Calculated properties

Calculations on LaIrIn5 intermetallic [P4/mmm] with DFT (r2SCAN) yield an atomic volume of 24.2 Å3/atom.
With hybrid DFT (HSE06), we obtain for CsNa2Li2Cl5 (cesium sodium lithium chloride) [Amm2] a theoretical energy gap of 6.29 eV.
Calculations on valentinite (diantimony trioxide) with DFT (r2SCAN) yield a total magnetic moment per atom of 0.00 Bohr magnetons per atom.
Calculations on Ag2GaBSe4 [I-4] with r2SCAN+rVV10 yield a formation energy of -0.32 eV per atom.
Calculations on Hg2GeTe4 [I-4] with hybrid DFT (HSE06) yield a theoretical energy gap of 0.79 eV. When it is measured, the band gap is 0.4 eV (polycrystal, Goldsmid-Sharp estimate from the measured Seebeck maximum).
With hybrid DFT (HSE06), we obtain for CuScSeS [C2/m] a theoretical energy gap of 1.79 eV.
Calculations on Ti3ZnB4 (titanium zinc boride) [P-6m2] with DFT (PBEsol) yield a room-temperature resistivity of 26.0 micro-ohm cm.
Calculations on Ba4BeO3Te2 [P63/mmc] with DFT (r2SCAN) yield a total magnetic moment per atom of 0.00 Bohr magnetons per atom.
With DFT (r2SCAN), we obtain for Ba2PCl [R-3m] a theoretical Kane energy EP of the lowest direct interband transition of 0.43 eV.
Calculations on beryllium metaphosphate (BeP2O6) [C2] with r2SCAN+rVV10 yield a lowest optical phonon frequency ω_opt(Γ) of -66 cm-1 and a maximum phonon frequency ω_max at Γ (with NAC) of 1359 cm-1.
With an independent-particle absorption spectrum (r2SCAN+rVV10, shifted to HSE06's gap), we obtain for Si2P4O3F2 [P-1] a birefringence at 589 nm of 0.529, a n at 589 nm of 2.47 and a theoretical offset of the absorption edge above Eg of 0.04 eV.
Calculations on sodium orthoniobate (Na3NbO4) [I-42m] with DFT (r2SCAN) yield a static dielectric constant ε0 of 4.8.
Calculations on RhNbO4 (rhodium niobium oxide) [I41md] with DFT (r2SCAN) yield a formation energy of -2.07 eV per atom.
Calculations on cesium hexafluorovanadate(V) (CsVF6) [R-3] with DFT (r2SCAN) yield an atomic volume of 17.0 Å3/atom.
Calculations on LiMgPdSb (lithium magnesium palladium antimonide) [F-43m] with DFT (r2SCAN) yield an atomic volume of 17.8 Å3/atom.
Calculations on CsSnBr2F [Cmcm] with DFT (r2SCAN) yield an atomic volume of 34.9 Å3/atom.